When MnN (space group I-4m2) is calculated with PET-OMat-S (machine-learned potential), the average volume per atom is 10.0 A^3/atom. We ran DFT (PBEsol) on ordered Mg0.5Zn0.5O (space group Pmmn) (under biaxial strain of -2% in the (010) plane) and found that its average volume per atom is 9.3 A^3/atom. When La2Rh2Cd (space group P4/mbm) is calculated with DFT (r2SCAN), the average volume per atom is 23.4 A^3/atom. We ran DFT-LDA on TiMoTe4 (space group P-6m2) (under biaxial strain of +2.4% in the (0001) plane) and found that its average volume per atom is 25.2 A^3/atom. When HgPbO3 (space group R32) (under biaxial strain of -2% in the (0001) plane) is calculated with DFT (r2SCAN), the average volume per atom is 14.4 A^3/atom. When NiCu (space group Pmmn) is calculated with DFT (PBEsol), the average volume per atom is 10.8 A^3/atom. We ran DFT (PBEsol) on Cd6SSe5 (space group P3m1) and found that its average volume per atom is 27.7 A^3/atom. When HgPdSi2 (space group Cmcm) is calculated with PET-OMat-S (machine-learned potential), the average volume per atom is 17.9 A^3/atom. We ran MACE-MPA-0 (machine-learned potential) on BaSrTi2O6 (space group I4mm) and found that its average volume per atom is 12.9 A^3/atom. When HfTiMoN3 (space group P3m1) (under biaxial strain of -4.5% in the (11-20) plane) is calculated with DFT (PBEsol), the average volume per atom is 9.9 A^3/atom. When ZnSnN2 (space group R3m) (at 6 gigapascals) is calculated with SevenNet-0 (machine-learned potential), the average volume per atom is 13.5 A^3/atom. When ZrRuGe2Si2 (space group C2) (-2% uniaxial strain parallel to [010]) is calculated with DFT (PBEsol), the average volume per atom is 15.0 A^3/atom. We ran Stillinger-Weber (force field) on ordered Cd0.75Hg0.25Se (space group Pm) and found that its average volume per atom is 27.8 A^3/atom. When Al4PSb3 (space group Pmm2) is calculated with DFT (PBEsol), the average volume per atom is 26.8 A^3/atom. We ran DFT (PBEsol) on MnTe (space group P63/mmc) (at 6 gigapascals) and found that its average volume per atom is 18.3 A^3/atom. In experiments on MnTe (Fm-3m) at ambient pressure, the volume is 26.73 Å³/atom (diffraction). We ran MACE-MPA-0 (machine-learned potential) on MnAu2 (space group I4/mmm) (under biaxial strain of +1.5% in the (001) plane) and found that its average volume per atom is 17.5 A^3/atom. When MgSnO2 (space group P4mm) is calculated with PBE+D3(BJ), the average volume per atom is 17.1 A^3/atom. When K2ZrWO6 (space group P4/mmm) is calculated with DFT (PBEsol), the average volume per atom is 13.2 A^3/atom. We ran PET-OMAD-S (machine-learned potential) on ordered PtGe0.25Si0.75 (space group Pm) (-2% uniaxial strain parallel to [100]) and found that its average volume per atom is 15.1 A^3/atom. When Ca3Fe2TiO8 (space group P21) is calculated with PBE+U, the average volume per atom is 12.3 A^3/atom. When half-Heusler MgCuSn is calculated with PET-MAD-S 1.6 (machine-learned potential), the average volume per atom is 19.7 A^3/atom. Experiment gives it a volume of 20.09 Å³/atom (diffraction). When cubic Laves phase LaAl2 is calculated with vdW-DF-cx, the average volume per atom is 22.1 A^3/atom. We ran DFT (PBEsol) on 4H-SiC (space group P63mc) (at 12 GPa) and found that its average volume per atom is 9.9 A^3/atom. When SiC (R3m) at ambient pressure is measured, the volume is 10.33 Å³/atom (diffraction). We ran PET-OMAD-S (machine-learned potential) on rock-salt CsCl (space group Fm-3m) (at 6 GPa) and found that its average volume per atom is 32.5 A^3/atom. In experiments on CsCl (Fm-3m) at ambient pressure, the volume is 43.24 Å³/atom (diffraction). We ran DFT (PBE) on CdHg2SeTe2 (space group P3m1) and found that its average volume per atom is 34.5 A^3/atom. We ran PBE+D3(BJ) on AgGaSSe (space group P3m1) and found that its average volume per atom is 24.2 A^3/atom. We ran PET-MAD-S 1.6 (machine-learned potential) on VW2CN2 (space group Cm) (under biaxial strain of -1.5% in the (010) plane) and found that its average volume per atom is 9.6 A^3/atom. We ran DFT (PBEsol) on Sc3In2GaN6 (space group R3) and found that its average volume per atom is 14.0 A^3/atom. We ran DFT (r2SCAN) on Al2NP (space group P3m1) and found that its average volume per atom is 15.0 A^3/atom. We ran DFT (PBE) on ordered Mg0.2Zn0.8S (space group R3m) (under biaxial strain of +1.5% in the (0001) plane) and found that its average volume per atom is 21.2 A^3/atom. When ScAlO3 (space group R3c) (under biaxial strain of +2% in the (0001) plane) is calculated with DFT (PBE), the average volume per atom is 10.3 A^3/atom. When unstrained ScAlO3 (Pnma) is measured, the volume is 9.30 Å³/atom (293 K, diffraction). We ran DFT (PBE) on RhCo (space group R-3m) and found that its average volume per atom is 12.8 A^3/atom.